We ran DFT-PBEsol on Ta2Si3C5 (I-4m2) (+1.6% biaxial strain in the (001) plane) and found that its DOS near E$_F$ (about ±0.2 eV) is 0.419 states/eV per atom, its ΔE vs. the undeformed cell is 5.774 meV/atom and its mean biaxial stress (tension positive) is 4.720 GPa.
Measurements on CuCl2 (C2/m) find an ordered moment of 0.5 μB (for Cu, at 2 K, by neutron diffraction, on a powder). We ran DFT (LDA) on CuCl2 (Pnnm) (-3% biaxial strain in the (010) plane) and found that its DOS near E$_F$ (about ±0.2 eV) is 0.947 states/eV per atom and its largest on-site spin moment is 0.000 μ_B.
We ran GLLB-SC on Li5PS4Cl2 (Amm2) (+1% biaxial strain in the (001) plane, other dimensions held) and found that its average electron effective mass is 1.24 m0.
When AlGa$_3$PAs$_3$ (Cm) ((010)-plane biaxial strain: +1.6%) is calculated with PBEsol+D3, the direction-averaged hole mass m$_h$ (harmonic mean) is 0.134 m0.
When Al$_2$Ga$_3$InSb$_6$ (Cm) is calculated with DFT-r2SCAN, the ΔE$_f$ is -0.22 eV per atom.
Experiment gives TaC (Fm-3m) a volume of 11.04 Å³/atom (diffraction). When rock-salt TaC is calculated with DFT-PBEsol, the volume per atom is 11.0 Å3/atom.
When ordered RuGe$_{0.5}$Si$_{0.5}$ (P2$_1$) ([010] axis strained uniaxially by +1.5%) is calculated with PET-OMat-S (machine-learned potential), the lowest ω$_{opt}$(Γ) (< 0 if imaginary) is 118.9 cm^-1.
When SnGeTe2 (Cm) (-1.5% biaxial strain in the (100) plane) is calculated with PET-OMAD-S (machine-learned potential), the ΔE vs. the undeformed cell is 2.330 meV/atom and the mean biaxial stress (tension positive) is -0.832 GPa.
We ran DFT-PBE on a 2D sheet of ordered NbS$_{1.5}$Se$_{0.5}$ (ε$_{biax}$ = +1.2% in plane) and found that its DOS near E$_F$ (about ±0.2 eV) is 0.890 states/eV per atom, its ΔE vs. the undeformed cell is 3.903 meV/atom and its average in-plane stress (tensile positive) is 1.522 N/m.
When PbHgO2 (Pmma) is calculated with revPBE (remark: doubtful: it relaxed to a cell whose proportions differ from the given one's by over 8%), the DOS near E$_F$ (about ±0.2 eV) is 0.170 states/eV per atom.
We ran optB86b-vdW on Cu$_3$AgCo$_4$ (I4/mmm) (remark: doubtful: it includes the strain energy of another functional's geometry) and found that its ΔE$_f$ is 0.28 eV per atom.
When MnHgS$_2$ (P3m1) is calculated with DFT-PBE, the density is 5.396 g/cm3, the nearest-neighbor distance averaged over all atoms is 2.485 Å, the cell length a is 4.127 Å, the length of lattice vector c is 13.34 Å and the average distance from the Hg site to its 4 nearest neighbors is 2.581 Å.
When ZnSn$_2$CuO$_4$ (P4mm) (external pressure of 2 GPa) is calculated with DFT (LDA), the volume per atom is 13.3 Å3/atom.
When Zn$_3$MgS$_3$Se (R3m) (ε = +1.5% along [1$\bar{1}$00], all other strain components zero) is calculated with DFT-PBEsol, the direction-averaged hole mass m$_h$ (harmonic mean) is 0.380 m0, the ΔE vs. the undeformed cell is 1.454 meV/atom and the longitudinal stress in uniaxial tension (+) or compression (−) is 1.679 GPa.
When BiBaSe$_2$Br (I4mm) is calculated with SevenNet-l3i5 (machine-learned potential) (remark: doubtful: it relaxed to a cell whose proportions differ from the given one's by over 8%), the volume per atom is 42.3 Å3/atom.
We ran DFT-r2SCAN on ordered Sn$_{0.2}$Si$_{0.8}$ (R3m) ((0001)-plane biaxial strain: -0.75%) and found that its volume per atom is 22.6 Å3/atom.
When ZrN (Fm-3m) is measured, the volume is 11.99 Å³/atom (diffraction). We ran optB88-vdW on rock-salt ZrN and found that its volume per atom is 12.2 Å3/atom.
When NiRuCoSi$_6$ (P3m1) is calculated with MACE-MPA-0 (machine-learned potential), the lowest ω$_{opt}$(Γ) (< 0 if imaginary) is 71.76 cm^-1.
We ran DFT-PBE on NbCrSe$_2$O$_{10}$ (P4) and found that its net magnetic moment μ is 0.14 μ_B/atom.
When AlIn$_2$P$_3$ (Imm2) is calculated with HSE06@PBE, the computed band gap E$_g$ is 2.13 eV.
When Ba2TiPbO6 (Fm-3m) is calculated with MACE-MPA-0 (machine-learned potential), the longitudinal wave velocity of the polycrystalline aggregate is 5.662 km s⁻¹, the transverse elastic wave velocity in the polycrystal is 3.197 km s⁻¹ and the Θ$_D$ (elastic) is 432.9 K.
Measurements on Fe2VSi (Fm-3m) find a = 5.675 Å (L2_1). We ran DFT-PBEsol on full-Heusler Fe$_2$VSi and found that its density is 7.369 g/cm3, its nearest-neighbor distance averaged over all atoms is 2.408 Å, its cell length a is 5.560 Å and its average distance from the V site to its 8 nearest neighbors is 2.408 Å.
We ran DFT-PBE on RuNb$_3$N$_4$ (P3m1) ((0001)-plane biaxial strain: +1.5%, cell clamped out of plane) and found that its DOS near E$_F$ (about ±0.2 eV) is 0.451 states/eV per atom.
When B$_2$NP (R3m) is calculated with DFT-PBE, the direction-averaged hole mass m$_h$ (harmonic mean) is 0.302 m0, the G$_H$ is 182.9 GPa, the Hill-averaged Young's modulus is 426.8 GPa, the elastic stiffness coefficient c$_{11}$ is 424.9 GPa and the elastic stiffness coefficient c$_{12}$ is 99.69 GPa.